Calculations on GeBr2 (germanium dibromide) [Pmn21, #31] with r²SCAN+rVV10 yield an atomic volume of 30 Å3/atom. In experiments on GeBr2 (P21/c), the volume is 30.49 Å³/atom (diffraction). Calculations on Ti2Ba4O7 [C2/m, #12] with r²SCAN yield an atomic volume of 17 Å3/atom. With PBE, we obtain for NaCr3O6 [C2/c] an atomic volume of 12 Å3/atom. Calculations on ZnNaCsO2 [C2/c, #15] with r²SCAN yield an atomic volume of 17 Å3/atom.